DFT results

Task: estimate the DFT-r2SCAN result for high-temperature Ir$_{2}$LaSi$_{2}$.
Answer: ΔE$_{f}$ -1.10 eV atom⁻¹

Task: estimate the r2SCAN+U+rVV10 result for orthorhombic Cl$_{4}$Li$_{2}$Ti [No. 74].
Answer: ΔE$_{f}$ -1.98 eV atom⁻¹

Q: What does r2SCAN+rVV10 give for triclinic Ag$_{2}$BKS$_{3}$ [No. 2]?
A: The V/N is 21.8 Å3/atom.

Q: What does r2SCAN+rVV10 give for orthorhombic CdTe$_{4}$Y$_{2}$ [No. 62]?
A: The volumetric mass density is 5.48 g/cm³, the formation energy with respect to competing phases is 34 meV atom⁻¹ and the cohesive energy (E$_{coh}$) is 4.18 eV atom⁻¹.

Q: What does r2SCAN+rVV10 give for ScTi3N5 [Cm]?
A: The volumetric mass density is 4.41 g/cm³ and the cohesive energy (E$_{coh}$) is 6.59 eV atom⁻¹.

Q: What does DFT-r2SCAN give for LaCo2Al3 [P6/mmm]?
A: The volumetric mass density is 5.53 g/cm³, the cohesive energy (E$_{coh}$) is 4.38 eV atom⁻¹ and the total DOS at the Fermi energy is 0.50 per eV per atom.

Task: estimate the PBE+U result for triclinic MnNbO$_{6}$Pb$_{2}$ [No. 1].
Answer: net magnetization 0.00 μB/atom

Task: estimate the vdW-DF2 result for monoclinic BrCl$_{3}$H$_{2}$O [No. 8].
Answer: ΔE$_{f}$ -0.47 eV atom⁻¹

Q: What does AFQMC on cohesion (against r2SCAN+rVV10) give for cubic Mg$_{3}$NP [No. 221]?
A: The AFQMC correction to the cohesive energy is -0.15 eV atom⁻¹.

Q: What does r2SCAN+U give for cubic Cr$_{2}$MgO$_{4}$ [No. 227]?
A: The highest magnetic moment on any atom is 2.44 μB, the μ$_{0M}$ is 0.00 T and the ferromagnetic stabilization energy relative to the lowest competing magnetic order is -25.6 meV per magnetic atom.
Measurements on it find an ordered moment of 2.2 μB (spinel, for Cr).

Q: What does DFT-PBE give for Pa2RhSb4 [P-4m2]?
A: The V/N is 25.3 Å3/atom.

Q: What does DFT-PBE give for Ta5W3PdS [P4/nmm]?
A: The ΔE$_{f}$ is -0.29 eV atom⁻¹.

Task: estimate the r2SCAN+D4 result for NH4P [P21/c].
Answer: V/N 10.3 Å3/atom

Q: What does DFT-HSE06 give for 2H-SSeW?
A: The theoretical smallest valence-to-conduction band separation at the same k-point is 2.17 eV.
In the lab, SSeW (alloy, P63/mmc) shows an optical gap of 1.77 eV (1 layer, micro-photoluminescence peak).

Q: What does DFT-r2SCAN give for Li2MgSiO4 [I-4]?
A: The ΔE$_{f}$ is -2.79 eV atom⁻¹.

Q: What does r2SCAN+rVV10 give for tetragonal AgCsO [No. 139]?
A: The V/N is 26.2 Å3/atom.
Experimentally, AgCsO (I4/mmm) has a volume of 26.96 Å³/atom (diffraction).

Q: What does DFT-HSE06 give for tetragonal BaCu$_{2}$O$_{4}$Pb [No. 107]?
A: The V/N is 15.3 Å3/atom.

Task: estimate the DFT-r2SCAN result for orthorhombic MnNiO$_{5}$S [No. 74].
Answer: net magnetization 0.00 μB/atom

Q: What does DFT-HSE06 give for tetragonal AsBrCl$_{4}$Cs$_{2}$ [No. 107]?
A: The theoretical smallest valence-to-conduction band separation at the same k-point is 4.06 eV.

Q: What does r2SCAN+rVV10 give for Cs2CdMn2S4 [P42/nnm]?
A: The V/N is 26.7 Å3/atom.

Q: What does DFT-r2SCAN give for cubic CuF$_{6}$NiRb [No. 216]?
A: The highest magnetic moment on any atom is 1.44 μB and the μ$_{0M}$ is 0.00 T.

Q: What does HSEsol give for LiCuS [Ibam]?
A: The theoretical band gap E$_{g}$ is 2.52 eV.
Experimentally, LiCuS (phase not stated) has an optical gap of 2.5 eV (assuming forbidden direct transition, sputtered film, optical transmission and reflection).

Q: What does r2SCAN+rVV10 give for trigonal Ba$_{2}$Cl$_{2}$NNa [No. 164]?
A: The volumetric mass density is 4.16 g/cm³, the formation energy with respect to competing phases is 3 meV atom⁻¹ and the cohesive energy (E$_{coh}$) is 3.99 eV atom⁻¹.

Q: What does r2SCAN+U+rVV10 give for Cr2TaO6 [Pbcn]?
A: The volumetric mass density is 6.89 g/cm³, the formation energy with respect to competing phases is 34 meV atom⁻¹ and the total DOS at the Fermi energy is 0.21 per eV per atom.

Q: What does DFT-r2SCAN give for rhombohedral Fe$_{2}$Ni$_{3}$O$_{8}$Si [No. 166]?
A: The theoretical smallest valence-to-conduction band separation at the same k-point is 1.36 eV.

Q: What does DFT-r2SCAN give for tetragonal Br$_{3}$CrNa$_{4}$Se [No. 129]?
A: The net magnetization is 0.00 μB/atom.

Task: estimate the r2SCAN+U+rVV10 result for monoclinic Br$_{6}$CrRu [No. 10].
Answer: μ$_{0M}$ 0.00 T and ferromagnetic stabilization energy relative to the lowest competing magnetic order -6 meV per magnetic atom

Task: estimate the DFT-PBE result for hexagonal SiSr$_{2}$ [No. 189].
Answer: volumetric mass density 3.35 g/cm³, formation energy with respect to competing phases 39 meV atom⁻¹, cohesive energy (E$_{coh}$) 2.93 eV atom⁻¹ and total DOS at the Fermi energy 0.021 per eV per atom

Q: What does r2SCAN+rVV10 give for orthorhombic InTe$_{3}$YZn [No. 63]?
A: The ΔE$_{f}$ is -0.92 eV atom⁻¹.

Q: What does DFT-r2SCAN give for hexagonal CNTi$_{2}$ [No. 194]?
A: The net magnetization is 0.00 μB/atom.

Q: What does DFT-r2SCAN give for hexagonal AlC$_{2}$Mo$_{2}$Ti [No. 194]?
A: The net magnetization is 0.00 μB/atom.

Q: What does DFT-r2SCAN give for orthorhombic Fe$_{2}$ScSi$_{2}$ [No. 57]?
A: The volumetric mass density is 5.37 g/cm³, the formation energy with respect to competing phases is -45 meV atom⁻¹ and the cohesive energy (E$_{coh}$) is 5.11 eV atom⁻¹.